Computed values

We ran DFT (r2SCAN) on KFeSe2 in C2/c, #15 (+2% biaxial strain in the (001) plane) and found that its maximum first-shell Se–neighbour separation r_max is 2.369 Å and its out-of-plane strain normal to (001) is -0.677 %.
We ran EAM (force field) on Mo3Ag in P2/m, #10 (remark: without LO-TO splitting) and found that its ω_max(Γ) is 257 cm-1.
When Pd2TeSeS2 in Pc, #7 (+3.6% uniaxial strain along [001], other dimensions held) is calculated with hybrid DFT (HSE06), the theoretical E_gap is 1.4 eV.
In the lab, unstrained CrSb (P63/mmc) shows a band gap of 0 eV (a metal, no gap). When NiAs-type CrSb (+2% uniaxial strain along [11-20], other dimensions held) is calculated with DFT (LDA), the theoretical E_gap is 0.0 eV.
We ran DFT (PBE) on Ge4S3Se5 in C2, #5 and found that its minimum first-shell distance around Ge is 2.262 Å and its maximum first-shell Ge–neighbour separation r_max is 2.397 Å.
We ran DFT (PBEsol) on ZrHfN2 in P4/mmm, #123 (on the lattice of ZrTiN2) and found that its D(E) averaged from about 0.2 eV below to about 0.2 eV above EF is 0.290 states/eV per atom and its avg. Fermi velocity vF is 10.57 10⁵ m/s.
As measured, AlN (F-43m) has a highest zone-centre phonon of 646 cm⁻¹ (film, infrared spectroscopic ellipsometry). When cubic AlN in F-43m, #216 is calculated with PET-OMat-S+D3(BJ) (machine-learned potential) (remark: without LO-TO splitting), the ω_max(Γ) is 655 cm-1.
When HfZrGe2O8 in P2, #3 is calculated with DFT (r2SCAN), the unit-cell parameter a is 5.420 Å, the cell length b is 5.447 Å, the cell parameter along the c axis is 5.623 Å, the theoretical density is 6.164 g/cm3, the average nearest-neighbor distance is 1.907 Å and the cell angle beta (conventional cell) is 118.2 deg.
We ran DFT (PBEsol) on HfSnSe4 in R-3m, #166 and found that its theoretical E_gap is 0.0 eV.
We ran DFT (LDA) on TiCo6Ge3Si3 in P3m1 and found that its D(E) averaged from about 0.4 eV below to about 0.4 eV above EF is 0.795 states/eV per atom and its maximum site-projected spin moment is 0.001 Bohr magnetons.
When Mn2YNbO6 in Cc, #9 is calculated with TPSS, the maximum site-projected spin moment is 4.442 Bohr magnetons.
We ran PBE+D3(BJ) on VSn3S6Se2 in P2/m, #10 (-1.6% biaxial strain in the (001) plane) and found that its maximum first-shell V–neighbour separation r_max is 2.495 Å and its out-of-plane strain normal to (001) is 1.822 %.